First-principles data

As measured, Fe2TiO5 (Cmcm) has a volume of 11.32 Å³/atom (diffraction). Fe2TiO5 (Cmcm) was studied in r2SCAN+U, where its volume equals 11.5 Å³ per atom.